Calculated properties

Task: estimate the MACE-MPA-0 (machine-learned potential) result for Al2Hf2O7 (C2/m).
Answer: volume 12.7 Å³/atom

Task: estimate the hybrid DFT (HSE06) result for HfPtPd2 (P4/mmm).
Answer: volume 15.9 Å³/atom

Task: estimate the LAK result for AgH6Rb2Rh (P-3m1, trigonal).
Answer: volume 16.8 Å³/atom

Experimentally, FeGa (R-3m) has a volume of 13.33 Å³/atom (diffraction).
Q: What does MS-PBEl give for FeGa (Pm-3m, cubic)?
A: The volume is 12.5 Å³/atom.

Q: What does HSEsol give for AlBTaTi2 (P4/mmm, tetragonal)?
A: The volume is 15.2 Å³/atom.

Q: What does hybrid DFT (HSE06) give for NbWMoFe (Imm2)?
A: The volume is 15.5 Å³/atom.

Q: What does DFT (r2SCAN) give for AsIrTe (Pmn2_1, orthorhombic) (-1% biaxial strain parallel to (100))?
A: The volume is 20.4 Å³/atom.

Q: What does PET-OMat-S (machine-learned potential) give for MnNa2S4Sn (I-4, tetragonal) (+3% biaxial strain parallel to (001))?
A: The volume is 26.0 Å³/atom.

When unstrained Ir3Ti (Pm-3m) is measured, the volume is 14.21 Å³/atom (diffraction).
Task: estimate the DFT (LDA) result for L12 Ir3Ti (+1% biaxial strain parallel to (001)).
Answer: volume 14.0 Å³/atom

Task: estimate the hybrid DFT (HSE06) result for HgMg3SSe3 (Amm2, orthorhombic).
Answer: volume 26.2 Å³/atom

Q: What does OFR2 give for AgAlMg2Te4 (I-42m, tetragonal) (under 1.5 GPa pressure)?
A: The volume is 30.4 Å³/atom.

Task: estimate the DFT (r2SCAN) result for GaAl2NAs2 (Imm2).
Answer: volume 18.1 Å³/atom

Measurements on unstrained CuTi (P4/nmm) find a volume of 14.22 Å³/atom (diffraction).
Task: estimate the DFT (r2SCAN) result for gamma-CuTi (P4/nmm, tetragonal) (-2.4% biaxial strain parallel to (100)).
Answer: volume 13.8 Å³/atom

Task: estimate the TPSS result for Y2IrNiB2N2 (P-4m2).
Answer: volume 12.1 Å³/atom

Task: estimate the DFT (r2SCAN) result for Cd2Cs2SnTe4 (C2/m, monoclinic) (under uniaxial strain of -3% in the [100] direction).
Answer: volume 38.3 Å³/atom

Task: estimate the MACE-MPA-0 (machine-learned potential) result for AuCo4Lu (F-43m, cubic).
Answer: volume 13.9 Å³/atom

Task: estimate the hybrid DFT (HSE06) result for AgAlScZn (F-43m, cubic).
Answer: volume 17.2 Å³/atom

Task: estimate the DFT (r2SCAN) result for ordered Mg0.75Cd0.25O (R-3m, rhombohedral).
Answer: volume 10.2 Å³/atom

Q: What does optB88-vdW give for LaBiGa2O6 (Imm2)?
A: The volume is 12.3 Å³/atom.

Task: estimate the PET-OMAD-S (machine-learned potential) result for As4Cd2SiSn (I-4, tetragonal).
Answer: volume 25.8 Å³/atom

Q: What does optPBE-vdW give for AgPt2Ru (P4/mmm, tetragonal)?
A: The volume is 15.8 Å³/atom.

Task: estimate the hybrid DFT (HSE06) result for Ag3Cd2 (Immm, orthorhombic) (under uniaxial strain of -4.5% in the [001] direction).
Answer: volume 18.6 Å³/atom

Task: estimate the DFT-PBEsol result for O8SnTi3 (C222, orthorhombic).
Answer: volume 12.0 Å³/atom

Q: What does PET-OMat-S (machine-learned potential) give for F6NiSc (R-3, rhombohedral)?
A: The volume is 13.8 Å³/atom.